Calculated properties

We ran hybrid DFT (HSE06) on BeB<sub>2</sub> in F-43m and found that its V/N is 6.6 Å^3/atom. When K<sub>2</sub>(NO<sub>3</sub>)(N<sub>3</sub>) in Pmc2<sub>1</sub> is calculated with r2SCAN+rVV10, the V/N is 14.8 Å^3/atom. When K<sub>2</sub>TaSbO<sub>6</sub> in P4/mmm is calculated with DFT (r2SCAN), the V/N is 12.6 Å^3/atom. When Zn3P2 (P42/nmc) is measured, the volume is 18.59 Å³/atom (diffraction). When Zn<sub>3</sub>P<sub>2</sub> in I-42d is calculated with DFT (r2SCAN), the V/N is 18.1 Å^3/atom. We ran DFT (PBEsol) on Zn2HfSnN4 in Pc and found that its V/N is 13.3 Å^3/atom. Experiment gives TlInSe2 (I4/mcm) a volume of 27.90 Å³/atom (diffraction). We ran DFT (r2SCAN) on tetragonal TlInSe<sub>2</sub> in I4/mcm and found that its V/N is 28.9 Å^3/atom. We ran hybrid DFT (HSE06) on KN3H in P1 and found that its V/N is 17.5 Å^3/atom. When Pt2TiO6 in P42/mnm is calculated with r2SCAN+U, the V/N is 10.8 Å^3/atom.